r²SCAN gives YSc3Al2N6 [Cm] a unit-cell parameter a of 16.25 Å, a cell parameter along the b axis of 3.132 Å, a c lattice constant of 5.459 Å and an angle β between the conventional lattice vectors a and c of 108.8 degrees.

GW (G0W0 from HSE06) predicts that SrCaAuP [Cm] has a calculated band-gap energy of 1.12 eV.

HISS gives the (110) face of FePt$_5$Zn$_4$ [#123] (slab thickness = 7.9 Å) a density of states N(E) averaged over approximately E$_F$ ± 0.2 eV of 0.216 states/eV per atom, a spin polarization near the Fermi level of -6.96 % and a maximum spin magnetic moment on a single atom of 3.582 μ_B.

r²SCAN predicts that a neutral Mo-on-W antisite in NbWMo2 [P4/mmm] (32-atom cell, from the pure elements) has a formation energy E$_f$ of 0.05 eV.

HSE12 gives the (100) face of Nb$_6$WRh [#139] (slab thickness = 4.6 Å) a density of states N(E) averaged over approximately E$_F$ ± 0.2 eV of 0.800 states/eV per atom.

r2SCAN+rVV10 predicts that the (100) face of ZrCoPt$_2$ [#139] (slab thickness = 5.8 Å) has a density of states N(E) averaged over approximately E$_F$ ± 0.2 eV of 0.882 states/eV per atom, a spin polarization near the Fermi level of -10.46 % and a maximum spin magnetic moment on a single atom of 2.115 μ_B.

LDA predicts that V$_9$Te$_2$Se$_6$ [#1] (remark: doubtful: it includes the strain energy of another functional's geometry) has a mixing energy relative to V$_9$Se$_8$ and V$_9$Te$_8$ in the P1 structure of 22.39 meV/atom.

HISS gives a Re-on-Y substitution in YB$_6$ [#221] (site fraction 1/8) a density of states N(E) averaged over approximately E$_F$ ± 0.4 eV of 0.089 states/eV per atom.

r²SCAN predicts that a neutral La-on-Sr antisite in SrLa$_2$Ag [#99] (supercell size: 32 atoms) has a density of states N(E) averaged over approximately E$_F$ ± 0.4 eV of 1.166 states/eV per atom.

r²SCAN gives a Mo-on-Ge substitution in inverse Heusler Fe$_2$CoGe (12.5% Mo substitution) a unit-cell parameter a of 5.712 Å, a mean dopant-site bond length (CN = 8) of 2.478 Å and a relative variation of the volume per atom of 1.267 %.

HSE06 predicts that Ga2SSeTe [Cc, #9] has a calculated minimum vertical band gap of 2.545 eV.

PBEsol gives CaPb$_3$Cu$_4$As$_4$F$_4$ [#107] a density of states N(E) averaged over approximately E$_F$ ± 0.4 eV of 0.348 states/eV per atom, a maximum phonon frequency at Γ (simulation cell) of 356.0 cm⁻¹ and a mixing energy relative to CaCuAsF and PbCuAsF in the P4/nmm structure of -3.086 meV/atom.

r²SCAN predicts that a neutral N vacancy (next to 1 Cr, 4 Mo and 1 Nb) in NbMoCr2N2 [P4mm] (24-atom cell) has a mean radial displacement of the defect's first coordination shell (positive outward) of -0.134 Å and a largest host-atom relaxation distance of 0.196 Å.

HSE06 predicts that Ru substituting for Rh (site 1 of 2) in RhSi3As2 [P1] (1 in 6) has a calculated maximum gap around the Fermi energy of 0.821 eV and a calculated gap between the highest occupied and lowest unoccupied levels of 0.000 eV.

r²SCAN predicts that a neutral Sn-on-Ge antisite in ordered Sn$_{0.4375}$Ge$_{0.125}$Si$_{0.4375}$ [#3] (supercell size: 32 atoms) has a density of states N(E) averaged over approximately E$_F$ ± 0.4 eV of 0.032 states/eV per atom.

PBEsol gives Ta substituting for Sn in CdSnO3 [Pnma] (12.5% Ta) a calculated maximum gap around the Fermi energy of 1.077 eV and a calculated gap between the highest occupied and lowest unoccupied levels of 0.000 eV. In the lab, undoped CdSnO3 (Pnma) shows a band gap of 3.0 eV (powder).

MACE-MPA-0+D3(BJ) (machine-learned potential) gives Bi5SbS2Te7 [Cm] a cell volume per atom of 31.8 Å3/atom.

BEEF-vdW predicts that EuBi2O4Br [P4/mmm] has a density of states N(E) averaged over approximately E$_F$ ± 0.4 eV of 0.492 states/eV per atom, a spin polarization near the Fermi level of 98.08 % and a maximum spin magnetic moment on a single atom of 6.024 μ_B.

PET-OMat-S (machine-learned potential) gives a neutral missing Sn atom (site 3 of 3) in Sn$_3$Si$_4$ [#12] (42-site supercell, μ_Sn at the Sn-rich limit) a formation energy E$_f$ of 3.20 eV.

r2SCAN+D3(BJ)-ATM predicts that the (001) face of Sr$_2$ZnO$_3$ [#15] (slab thickness = 5.9 Å) has an E$_{surf}$ of 1.26 J m-2.

LDA gives a La-on-Sr substitution in Sr$_2$PdIn$_2$Sn$_4$ [#139] (site fraction 1/8) a density of states N(E) averaged over approximately E$_F$ ± 0.4 eV of 0.497 states/eV per atom.

HSE06 gives the (101) face of Fe$_5$Co$_3$Pd$_2$ [#123] (slab thickness = 10.8 Å) a workfunction of 4.04 eV.

r2SCAN+D3(BJ) gives a sheet of ScI3 [R-3] (1 layer) an IP of 6.54 eV.

r2SCAN+rVV10 predicts that the (10$\bar{1}$1) face of V$_6$Fe$_7$ [#166] (slab thickness = 3.9 Å) (remark: doubtful) has a net spin moment of 1.22 Bohr magnetons per atom.

r2SCAN+rVV10 predicts that Co substituting for Hg in beta-HgS [F-43m] (1 in 16) has a substitutional energy of -0.47 eV.

r²SCAN predicts that the (001) face of Ti$_5$Nb$_2$ [#15] (slab thickness = 13.4 Å) has a density of states N(E) averaged over approximately E$_F$ ± 0.2 eV of 1.293 states/eV per atom.

rVV10 predicts that VHf$_3$TaS$_{10}$ [#156] has a density of states N(E) averaged over approximately E$_F$ ± 0.4 eV of 0.328 states/eV per atom, a spin polarization near the Fermi level of 46.87 % and a maximum spin magnetic moment on a single atom of 1.149 μ_B.

r2SCAN+rVV10 gives Sn substituting for Al in Mo3Al2C [P4132] (1 in 16) a substitutional energy of 1.28 eV.

PBEsol predicts that the (100) face of RuNi$_8$ [#139] (slab thickness = 11.2 Å) has a net spin moment of 0.59 Bohr magnetons per atom.

vdW-DF-cx predicts that a neutral missing Sb atom (site 3 of 5) in Sb$_{10}$Se$_3$ [#166] (52-site supercell, μ_Sb at the Sb-rich limit) (remark: doubtful: it includes the strain energy of another functional's geometry) has a formation energy E$_f$ of 2.04 eV.

HSE06 gives the (0001) surface of trigonal Na3InCl6 [P-31c] (6.2 Å film) an E$_{surf}$ of 0.15 J m-2.

HSE06 gives Nb2Te3 [C2/m] (remark: doubtful: it includes the strain energy of another functional's geometry) a formation energy of -0.56 eV atom⁻¹.